## YSc2Zr2N5 (R-3m), spin-orbit: if heavy
linear response in r²SCAN results
electron-phonon coupling λ: 0.42

## Mg2HgCdS4 (P-42m)
DFT (r2SCAN) results
density: 4.23 g/cm³
energy above competing phases: 26 meV/atom
cohesive energy: 3.16 eV/atom

## Sm2GeO5 (Pnma)
hybrid DFT (HSE06) results
remark: 4f levels left out
calculated least direct gap: 5.52 eV

## Ba7Cd2Zn4Hf4O21 (C2/m)
DFT (r2SCAN) results
shear modulus: 64 GPa
Young's modulus: 165 GPa

## IrBe5 (F-43m)
DFT (r2SCAN) results
bulk modulus: 183 GPa

## Ca2PtInGaAs3 (P3m1), (10-10) slab
r²SCAN+rVV10 results
surface energy: 1.0 J/m2

## MgAl2SiN4 (I-42m), temperature: 300
Boltzmann equation in the hybrid HSE06 results
mean lattice thermal conductivity in HSE06 at 300 K: 121.6 W/(m K)
lattice thermal conductivity in its worst direction at 300 K by the Boltzmann equation in HSE06: 116.33 W/(m K)
ratio of the best direction's lattice thermal conductivity to the worst's at 300 K by the Boltzmann equation in HSE06: 1.07
mean width of the phonons, as a share of their frequency, at 300 K by the Boltzmann equation in HSE06: 0.23 %
share of the lattice thermal conductivity that is tunnelling between modes at 300 K by the Boltzmann equation in HSE06: 0.15 %

## Cu2SO4 (Fddd), temperature: 300
Boltzmann equation in r²SCAN+U results
mean width of the phonons, as a share of their frequency, at 300 K by the Boltzmann equation in r2SCAN+U: 18.27 %

## RaAu2SiS4 (I222)
DFT (r2SCAN) results
shear modulus: 12 GPa
Young's modulus: 31 GPa

## magnesium dimolybdate (P2_1/c)
a calculation of effective masses (r²SCAN on HSE06's structure, without spin-orbit coupling) results
distance from the electrons' edge to the other spin's: 0.00 eV
electrons' distance to the next band at their edge: 0.08 eV
holes' least distance to the next band, among the states near their edge: 0.00 eV
hole mass in the lightest direction: 7.30 mₑ
distance from the holes' edge to the other spin's: 0.00 eV
holes' distance to the next band at their edge: 0.05 eV

## HgGaAsBr2 (Fddd)
hybrid DFT (HSE06) results
calculated least direct gap: 2.34 eV

## ThNiPb (P6_3mc)
DFT (r2SCAN) results
net magnetic moment: 0.0 μB/atom

## orthorhombic magnesium silicon nitride, (210) slab
r²SCAN+rVV10 results
remark: may be polar
surface energy: 2.5 J/m2

## ZrRhAs (F-43m)
hybrid DFT (HSE06) results
calculated least direct gap: 1.99 eV

## VAsO3 (R-3), temperature: 300
r²SCAN+rVV10 results
remark: without scattering by spins
mean lattice thermal conductivity with one isotope of each element at 300 K by the Boltzmann equation in r2SCAN: 25.00 W/(m K)

## ordered In0.25Ga0.75N (Cm)
DFT (r2SCAN) results
lattice thermal conductivity along a at 300 K by the Boltzmann equation in r2SCAN: 69.83 W/(m K)
lattice thermal conductivity along b at 300 K by the Boltzmann equation in r2SCAN: 94.55 W/(m K)
lattice thermal conductivity along c at 300 K by the Boltzmann equation in r2SCAN: 76.02 W/(m K)
free path beyond which half of the heat is carried at 300 K by the Boltzmann equation in r2SCAN: 308.3 nm
mean lattice thermal conductivity with one isotope of each element at 300 K by the Boltzmann equation in r2SCAN: 86.38 W/(m K)
share of the heat-carrying phonons' scattering that is by four-phonon collisions at 300 K by the Boltzmann equation in r2SCAN: 4.5 %
lab value: In0.25Ga0.75N (alloy, P63mc): thermal conductivity 2.8 W/(m K) (film, 608 nm, 295 K, time-domain thermoreflectance)